{"formula": "ordered Ba0.8Sr0.2O", "sg": "I4/m, No. 87", "case": "+3.38% shear deformation between [110] and [001]", "xc": "PBEsol", "calculated smallest direct gap [eV]": 1.986}
{"formula": "ZnPdY", "sg": "Cmcm, No. 63", "xc": "PET-OMAD-S (machine-learned potential)", "bulk modulus [GPa]": 96}
{"formula": "Cu2ZnSiS4", "sg": "Pc", "case": "+2% uniaxial strain along [100]", "measured": "unstrained Cu2ZnSiS4 (Pmn21): volume 18.26 Å³/atom (296 K, diffraction)", "xc": "vdW-DF3-opt1", "volume [Å³ per atom]": 17.9}
{"formula": "Sc2Cu2SeSTe2", "sg": "C2, No. 5", "case": "fixed Cu2Ga2SeSTe2 cell", "xc": "HISS", "calculated smallest direct gap [eV]": 2.024}
{"formula": "IrAuO2", "sg": "P63/mmc, No. 194", "xc": "PBEsol", "shear modulus (Hill average) [GPa]": 44.34, "Young's modulus (Hill average) [GPa]": 123.8, "elastic constant C11 [GPa]": 261.5, "elastic constant C12 [GPa]": 139.4, "elastic constant C13 [GPa]": 171.6}
{"formula": "Ga2HgS2Se2", "sg": "C2, No. 5", "xc": "r2SCAN", "calculated smallest direct gap [eV]": 1.633}
{"formula": "KN3", "sg": "R-3m", "xc": "PET-OMAD-S (machine-learned potential)", "shear modulus (Hill average) [GPa]": 3.75, "Young's modulus (Hill average) [GPa]": 10.45, "elastic constant C11 [GPa]": 21.92, "elastic constant C12 [GPa]": 7.68, "elastic constant C13 [GPa]": 15.39, "elastic constant C33 [GPa]": 44.24}
{"formula": "CuLa2O2", "sg": "I4/mmm, No. 139", "xc": "HSE06", "bulk modulus [GPa]": 58}